PBE0@PBE predicts that Zn$_{4}$Sn$_{2}$SiGeN$_{8}$ [P1] has a calculated lowest direct bandgap of 3.045 eV.
PBEsol gives a sheet of SnSe an ionization potential (IP) of 4.4 eV.
As measured, NiO (Fm-3m) has a volume of 9.12 Å³/atom (diffraction). PET-OMat-S (machine-learned potential) predicts that NiO [R$\bar{3}$m] has an average volume per atom of 9 Å³/atom.
PBEsol predicts that CsPt$_{2}$S$_{3}$ [R$\bar{3}$m] has an electron effective mass m* of 0.50 m₀.